First-principles data

PBEsol run on MoTi7 [P4/mmm, tetragonal] finished: electronic density of states near the Fermi level (within about 0.2 eV) = 1.867 states/eV per atom
WC run on CsCl-type InLa [Pm-3m] finished: electronic density of states near the Fermi level (within about 0.2 eV) = 0.602 states/eV per atom, mean carrier speed at the Fermi energy = 3.295 10⁵ m/s
PBEsol run on L12 Fe3Ga finished: electronic density of states near the Fermi level (within about 0.2 eV) = 0.562 states/eV per atom, mean carrier speed at the Fermi energy = 2.608 10⁵ m/s, DOS spin polarization near EF = -0.76 %, largest local spin magnetic moment μ_spin = 2.342 μB; vs experiment: Fe3Ga (Fm-3m): ordered moment = 2.5 μB (for Fe)
PBEsol run on LaCoAl5 [P4/mmm] finished: electronic density of states near the Fermi level (within about 0.2 eV) = 0.281 states/eV per atom, GH = 66.15 GPa, Young's modulus (Voigt–Reuss–Hill average) = 159.5 GPa, C11 = 183.6 GPa, C12 = 46.01 GPa, C13 = 39.86 GPa
r²SCAN run on RuSn2 [I4/mcm], +1% biaxial strain in the (110) plane finished: electronic density of states near the Fermi level (within about 0.2 eV) = 0.591 states/eV per atom, strain-induced change in total energy = 2.915 meV/atom, mean in-plane stress (negative in compression) = 2.314 GPa
LDA run on AlB2 [P6/mmm, hexagonal] finished: electronic density of states near the Fermi level (within about 0.2 eV) = 0.124 states/eV per atom
optPBE-vdW run on CaPtGe [Imm2], at 3 GPa finished: electronic density of states near the Fermi level (within about 0.2 eV) = 0.362 states/eV per atom
PBEsol run on Mn2OsSi [Pmmm, orthorhombic], (100) in-plane biaxial strain of -1.2% (remark: doubtful) finished: electronic density of states near the Fermi level (within about 0.2 eV) = 0.625 states/eV per atom, mean carrier speed at the Fermi energy = 2.384 10⁵ m/s, DOS spin polarization near EF = 76.48 %, largest local spin magnetic moment μ_spin = 2.609 μB, strain-induced change in total energy = 4.411 meV/atom, mean in-plane stress (negative in compression) = -4.656 GPa
r2SCAN+SOC run on As2Ca2GaIn [P4mm, tetragonal], at 3 GPa finished: electronic density of states near the Fermi level (within about 0.2 eV) = 0.264 states/eV per atom
r²SCAN run on WC-type BRu finished: electronic density of states near the Fermi level (within about 0.2 eV) = 0.261 states/eV per atom, mean carrier speed at the Fermi energy = 7.000 10⁵ m/s, GH = 193.2 GPa, Young's modulus (Voigt–Reuss–Hill average) = 483.7 GPa, C11 = 564.1 GPa, C12 = 192.1 GPa
PBEsol run on AgLa2Mg [Amm2, orthorhombic] (remark: doubtful) finished: electronic density of states near the Fermi level (within about 0.2 eV) = 0.951 states/eV per atom
rev-vdW-DF2 run on GaSnTi4 [C2/m, monoclinic] finished: electronic density of states near the Fermi level (within about 0.2 eV) = 0.741 states/eV per atom
HSE06 run on Au2InSb [Pm, monoclinic], uniaxially strained by -0.75% along [010] (remark: doubtful: it relaxed to a cell whose proportions differ from the given one's by over 8%) finished: electronic density of states near the Fermi level (within about 0.2 eV) = 0.319 states/eV per atom, mean carrier speed at the Fermi energy = 10.32 10⁵ m/s, strain-induced change in total energy = 0.226 meV/atom, uniaxial stress σ (positive in tension) = -0.303 GPa
mBEEF run on Cu2HgZr [Fm-3m, cubic] finished: electronic density of states near the Fermi level (within about 0.2 eV) = 0.322 states/eV per atom, mean carrier speed at the Fermi energy = 5.921 10⁵ m/s
HSE06 run on Ni2Pt3Ru [P3m1, trigonal], constrained to the RuCo3Ni2 lattice finished: electronic density of states near the Fermi level (within about 0.2 eV) = 0.472 states/eV per atom, DOS spin polarization near EF = -9.41 %, largest local spin magnetic moment μ_spin = 1.228 μB
r²SCAN run on AgPt2Zn [Pmm2, orthorhombic] finished: electronic density of states near the Fermi level (within about 0.2 eV) = 0.351 states/eV per atom, mean carrier speed at the Fermi energy = 7.296 10⁵ m/s, direction-averaged ωp = 6.018 eV, ρ × λ (directional average) = 11.24 10⁻¹⁶ Ω m²
HSE06 run on Heusler Co2MnSn, (001) in-plane biaxial strain of -3% finished: electronic density of states near the Fermi level (within about 0.2 eV) = 0.635 states/eV per atom, DOS spin polarization near EF = -63.36 %, largest local spin magnetic moment μ_spin = 4.051 μB; vs experiment: unstrained Co2MnSn (L2_1, Fm-3m): ordered moment = 3.6 μB (for Mn)
HISS+SOC run on S6TaZr2 [P-3m1, trigonal], constrained to the TaZr2Se6 lattice finished: electronic density of states near the Fermi level (within about 0.2 eV) = 0.237 states/eV per atom
r2SCAN+D3(BJ) run on SbTa2Ti [P42/mmc, tetragonal] finished: electronic density of states near the Fermi level (within about 0.2 eV) = 1.027 states/eV per atom
WC run on B2LaNRh2 [I4/mmm, tetragonal] finished: electronic density of states near the Fermi level (within about 0.2 eV) = 0.174 states/eV per atom
r²SCAN run on Ag2CrS4Ti [P2/m, monoclinic], constrained to the Na2TiCrS4 lattice finished: electronic density of states near the Fermi level (within about 0.2 eV) = 0.379 states/eV per atom, DOS spin polarization near EF = 99.99 %, largest local spin magnetic moment μ_spin = 3.114 μB
PBEsol run on As4Cd2GeSn [I-42m, tetragonal] finished: electronic density of states near the Fermi level (within about 0.2 eV) = 0.110 states/eV per atom, GH = 23.44 GPa, Young's modulus (Voigt–Reuss–Hill average) = 61.88 GPa, C11 = 76.26 GPa, C12 = 46.43 GPa, C13 = 47.09 GPa
MS-B86bl run on GeInN2Nb4 [P-6m2, hexagonal] finished: electronic density of states near the Fermi level (within about 0.2 eV) = 0.460 states/eV per atom
HSE06 run on Ir3Y2Zn [R-3m, rhombohedral] finished: electronic density of states near the Fermi level (within about 0.2 eV) = 0.486 states/eV per atom
TPSS run on Ge3Sn [R3m, rhombohedral], (0001) in-plane biaxial strain of +1% finished: electronic density of states near the Fermi level (within about 0.2 eV) = 0.063 states/eV per atom
PBEsol run on AgCuLaZn3 [P-6m2, hexagonal] finished: electronic density of states near the Fermi level (within about 0.2 eV) = 0.495 states/eV per atom, GH = 41.68 GPa, Young's modulus (Voigt–Reuss–Hill average) = 108.8 GPa, C11 = 143.0 GPa, C12 = 63.99 GPa, C13 = 65.18 GPa
GAM run on CuNi2PdSc4 [R-3m, rhombohedral] finished: electronic density of states near the Fermi level (within about 0.2 eV) = 0.753 states/eV per atom
PBEsol run on MnP-type PtSi, [010], [100] shear strain component = +2.25% finished: electronic density of states near the Fermi level (within about 0.2 eV) = 0.236 states/eV per atom, strain-induced change in total energy = 1.433 meV/atom, shearing stress (τ) = 1.345 GPa
HISS run on HfRu3Sc2 [P4/mmm, tetragonal] finished: electronic density of states near the Fermi level (within about 0.2 eV) = 0.385 states/eV per atom
PBEsol run on LaSi2 [I41/amd, tetragonal], constrained to the YSi2 lattice finished: electronic density of states near the Fermi level (within about 0.2 eV) = 0.429 states/eV per atom
HSE06 run on CVZr [P21/m, monoclinic], constrained to the NbVC lattice finished: electronic density of states near the Fermi level (within about 0.2 eV) = 0.489 states/eV per atom
r²SCAN run on MgScTi [P4/nmm, tetragonal], constrained to the MgScZr lattice finished: electronic density of states near the Fermi level (within about 0.2 eV) = 1.351 states/eV per atom, direction-averaged ωp = 3.026 eV, intraband plasma frequency ωp (E ∥ ab) = 3.426 eV, c-axis Drude plasma frequency = 1.996 eV, ρ × λ (directional average) = 15.73 10⁻¹⁶ Ω m², in-plane ρ0 × λ (⊥ c) = 12.41 10⁻¹⁶ Ω m²